{"formula": "K6Co2O5", "sg": "P42/mnm", "observed": "volume = 19.91 Å³/atom (293 K, diffraction)", "xc": "PBE+U", "volume [Å^3/atom]": 20.4}
{"formula": "InAl5N6", "sg": "Cm", "xc": "DFT-PBEsol", "calculated energy gap [eV]": 2.59}
{"formula": "ZnCu2SiO4", "sg": "P-3m1, #164", "xc": "SevenNet-l3i5 (machine-learned potential)", "elastic modulus C44 [GPa]": 16.53, "Poisson's ratio (Hill)": 0.393, "polycrystalline longitudinal elastic wave velocity vl [km/s]": 6.058, "shear sound speed (polycrystalline) [km/s]": 2.543, "Debye temperature (elastic) [K]": 385.7}
{"formula": "Hf2Si2SO7", "sg": "Cm, #8", "xc": "HSE06@PBE", "calculated energy gap [eV]": 4.93}
{"formula": "AlGa2In3N6", "sg": "Cm, #8", "case": "pressure: 12 GPa", "xc": "DFT-PBE", "calculated energy gap [eV]": 0.83}
{"formula": "YFe2CoH6", "sg": "Amm2", "xc": "DFT-PBE", "remark": "doubtful: it includes the strain energy of another functional's geometry", "ΔHf [eV/atom]": -0.01}
{"formula": "Ta6ZrC7", "sg": "R-3m, #166", "case": "-2% axial strain in the [0001] direction", "xc": "DFT-PBEsol", "N(E) within ~0.4 eV of EF [states/eV per atom]": 0.292, "elastic strain energy [meV per atom]": 6.637, "uniaxial normal stress (compression negative) [GPa]": -9.520}
{"formula": "arsenic telluride (As2Te3)", "sg": "C2/m, #12", "observed": "volume = 28.45 Å³/atom (diffraction)", "xc": "r²SCAN+rVV10", "volume [Å^3/atom]": 29.3}
{"formula": "hexagonal FeGe", "sg": "P6/mmm", "case": "no spin", "observed": "FeGe (B35 (CoSn-type) kagome, above CDW transition, P6/mmm): a = 4.983, c = 4.049 Å (single crystal, 150 K, synchrotron single-crystal XRD)", "xc": "DFT-PBEsol", "unit-cell parameter a [Å]": 4.944, "c [Å]": 3.880, "density ρ [g/cm^3]": 7.792, "mean distance to the closest neighbouring atom [Å]": 2.419}
{"formula": "nevskite (bismuth monoselenide)", "sg": "P-3m1, #164", "observed": "a = 5.99 Å (298 K), density = 8.4 g/cm³ (hexagonal)", "xc": "PBE+D3(BJ)", "unit-cell parameter a [Å]": 4.217, "c [Å]": 22.61, "density ρ [g/cm^3]": 8.238, "mean distance to the closest neighbouring atom [Å]": 2.933, "smallest first-neighbour distance of selenium [Å]": 2.869, "d_max from Se to its first coordination shell [Å]": 3.086}
{"formula": "Co3Ti3GeSi2", "sg": "P-6, #174", "xc": "MACE-MPA-0 (machine-learned potential)", "remark": "without LO-TO splitting", "highest-frequency Γ mode without LO–TO splitting [cm-1]": 410}
{"formula": "WHfSe2Te2", "sg": "P2/m, #10", "xc": "PBE+SOC", "N(E) within ~0.2 eV of EF [states/eV per atom]": 0.595}
{"formula": "NiNaAs3O9", "sg": "P-6c2, #188", "xc": "PBE+U", "largest atomic spin magnetic moment [Bohr magnetons]": 1.820}
{"formula": "Sn2CGe", "sg": "Pmm2", "case": "at 3 GPa", "xc": "DFT-PBEsol", "d_max from C to its first coordination shell [Å]": 1.965, "volume change [%]": -3.897}
{"formula": "zinc-blende ZnSe", "sg": "F-43m", "observed": "band gap = 2.58 eV (sphalerite, at Γ)", "xc": "HSE06@PBE", "calculated min. direct gap [eV]": 2.331}
{"formula": "NbMoTiVSi4", "sg": "Pmm2", "xc": "DFT (r2SCAN)", "N(E) within ~0.2 eV of EF [states/eV per atom]": 0.479}
{"formula": "Pd6AlBBi", "sg": "P-6, #174", "case": "-2.4% axial strain in the [0001] direction", "xc": "DFT (r2SCAN)", "mean ε_trans [%]": 0.947}
{"formula": "Nb2Hf3O10", "sg": "I4/mmm, #139", "case": "-1.2% biaxial strain parallel to (001)", "xc": "DFT (r2SCAN)", "strain perpendicular to the (001) plane [%]": 0.586}
{"formula": "ordered In0.75Al0.25N", "sg": "R3m, #160", "xc": "DFT (LDA)", "remark": "doubtful: the gap is so narrow that the bands may be crossed or inverted", "calculated min. direct gap [eV]": 0.058}
{"formula": "In2Na2S3", "sg": "C2/m, #12", "xc": "DFT-PBE", "directional harmonic mean hole mass ⟨1/mh*⟩⁻¹ [m₀]": 0.614}
{"formula": "tin monoxide (SnO)", "sg": "Cmce, #64", "observed": "SnO (romarchite, P4/nmm): formation enthalpy = -285.8 kJ/mol, or -1.481 eV/atom", "xc": "SevenNet-0 (machine-learned potential)", "remark": "doubtful: it includes the strain energy of another functional's geometry", "ΔHf [eV/atom]": -1.21}
{"formula": "HfMg4SiO8", "sg": "C2/m, #12", "case": "-1% axial strain in the [010] direction", "xc": "DFT-PBE", "remark": "doubtful", "directional harmonic mean hole mass ⟨1/mh*⟩⁻¹ [m₀]": 3.167}
{"formula": "ordered InP0.5Sb0.5", "sg": "R3m, #160", "case": "-1.5% axial strain in the [0001] direction", "xc": "DFT (r2SCAN)", "unit-cell parameter a [Å]": 4.417, "c [Å]": 21.38, "density ρ [g/cm^3]": 5.272, "mean distance to the closest neighbouring atom [Å]": 2.624, "smallest first-neighbour distance of phosphorus [Å]": 2.543, "d_max from P to its first coordination shell [Å]": 2.650}
{"formula": "CsRbSn2I6", "sg": "P4/mmm", "xc": "DFT-PBE", "directional harmonic mean hole mass ⟨1/mh*⟩⁻¹ [m₀]": 0.051}